DFT results

When In2Al2SbPAs2 (space group Pm) is calculated with MACE-MPA-0 (machine-learned potential), the ΔEf is -0.29 eV per atom. When orthorhombic ordered Hf₀.₈Zr₀.₂N (space group Immm) is calculated with DFT-PBEsol (remark: doubtful: it includes the strain energy of another functional's geometry), the ΔEf is -2.02 eV per atom. We ran DFT-PBEsol on monoclinic Ni₃Sn₂Sb₂ (space group C2/m) and found that its ΔEf is -0.26 eV per atom. We ran LAK on monoclinic ordered WSe₁.₅Te₀.₅ (space group C2/m) (remark: doubtful: it includes the strain energy of another functional's geometry) and found that its ΔEf is -0.33 eV per atom. We ran SevenNet-l3i5+D3(BJ) (machine-learned potential) on chalcopyrite silver aluminum sulfide and found that its ΔEf is -0.82 eV per atom. When orthorhombic ordered Hf₀.₅Zr₀.₅SiS (space group Imma) is calculated with PET-OMat-S+D3(BJ) (machine-learned potential), the ΔEf is -1.36 eV per atom. We ran PW91 on monoclinic ordered In₀.₄Ga₀.₂Al₀.₄As (space group Cm) (remark: doubtful: it includes the strain energy of another functional's geometry) and found that its ΔEf is -0.38 eV per atom. We ran LAK on rhombohedral YLuSc₂O₆ (space group R3) (remark: doubtful: it includes the strain energy of another functional's geometry) and found that its ΔEf is -3.79 eV per atom. We ran PET-OMat-S+D3(BJ) (machine-learned potential) on monoclinic ordered Al₀.₂₅In₀.₇₅P₀.₅As₀.₂₅Sb₀.₂₅ (space group Pm) and found that its ΔEf is -0.15 eV per atom. When monoclinic lead metagermanate (space group C2/m) is calculated with r2SCAN+rVV10 (remark: doubtful: it includes the strain energy of another functional's geometry), the ΔEf is -1.57 eV per atom. We ran DFT (LDA) on tetragonal Cs₂SnBr₅Cl (space group I4mm) and found that its ΔEf is -1.64 eV per atom. We ran PBE+D3(BJ) on TaSnS2Se2 (space group P3m1) and found that its ΔEf is -0.65 eV per atom. When monoclinic TiTa₂Al₉ (space group C2/m) is calculated with PET-OMAD-S (machine-learned potential), the ΔEf is -0.35 eV per atom. When tetragonal ordered Ba₀.₅Sr₀.₅ZrO₃ (space group P4/mmm) is calculated with optB88-vdW, the ΔEf is -3.72 eV per atom. When rhombohedral Ag₄AuCuSn₆ (space group R3̄) is calculated with DFT-PBEsol, the ΔEf is -0.04 eV per atom. We ran DFT-PBEsol on orthorhombic TiGeO₄ (space group Pmn2₁) and found that its ΔEf is -2.47 eV per atom. We ran DFT-PBEsol on rhombohedral ordered Al₀.₇₅In₀.₂₅As₀.₂₅Sb₀.₇₅ (space group R3m) and found that its ΔEf is -0.14 eV per atom. We ran PBE+D3(BJ) on monoclinic SnPtS₂Se₂ (space group Pm) and found that its ΔEf is -0.45 eV per atom. When monoclinic ordered Sn₁.₇₅Ge₀.₂₅SiC (space group Cm) is calculated with DFT (LDA) (remark: doubtful: it includes the strain energy of another functional's geometry), the ΔEf is 0.21 eV per atom. We ran DFT-PBE on orthorhombic ordered Zn₀.₅Cd₀.₅S₀.₇₅Se₀.₂₅ (space group Amm2) and found that its ΔEf is -0.70 eV per atom. We ran DFT (LDA) on cubic rubidium hexachlorotellurate (space group Fm3̄m) and found that its ΔEf is -1.49 eV per atom. In the lab, it shows a formation enthalpy of -1231 kJ/mol (powder, 298 K, solution calorimetry in hydrochloric acid). We ran DFT-PBE on orthorhombic Co₂NiAgAl₄ (space group Pmmm) (remark: doubtful: it includes the strain energy of another functional's geometry) and found that its ΔEf is -0.41 eV per atom. When PdNiGe2 (space group Pmc21) is calculated with DFT-r2SCAN, the ΔEf is -0.34 eV per atom. We ran PET-MAD-S 1.6+D3(BJ) (machine-learned potential) on triclinic ordered Ga₂Se₀.₅S₂.₅ (space group P1) and found that its ΔEf is -0.86 eV per atom. We ran PET-OMat-S (machine-learned potential) on monoclinic ordered Ta₀.₅Nb₀.₅WSe₀.₅S₃.₅ (space group Pm) (remark: doubtful: it includes the strain energy of another functional's geometry) and found that its ΔEf is -0.88 eV per atom. When a free-standing 2D crystal of rhombohedral InBiPCl (space group R3m) (1 layer) is calculated with r2SCAN+D3(BJ) (remark: doubtful: it includes the strain energy of another functional's geometry), the ΔEf is -0.33 eV per atom. We ran DFT (LDA) on rhombohedral ScGaO₃ (space group R3c) and found that its ΔEf is -3.03 eV per atom. When monoclinic CsCrP₂Te₇ (space group C2) is calculated with PW91 (remark: doubtful: it includes the strain energy of another functional's geometry), the ΔEf is -0.15 eV per atom. When a free-standing 2D crystal of trigonal ScGe₂SbS₅ (space group P3m1) (1 layer) is calculated with revTPSS (remark: doubtful: it includes the strain energy of another functional's geometry), the ΔEf is -0.70 eV per atom. We ran DFT-PBE on Co2SbAsS2 (space group P21) (remark: doubtful: it includes the strain energy of another functional's geometry) and found that its ΔEf is -0.37 eV per atom. When monoclinic ordered SnS₀.₅SeTe₀.₅ (space group Pm) is calculated with SevenNet-0 (machine-learned potential) (remark: doubtful: it includes the strain energy of another functional's geometry), the ΔEf is -0.30 eV per atom. We ran vdW-DF-cx on Rh2O3(II)-type indium oxide (remark: doubtful: it includes the strain energy of another functional's geometry) and found that its ΔEf is -1.70 eV per atom. In the lab, In2O3 (Ia-3) shows a formation enthalpy of -930.9 kJ/mol (298 K).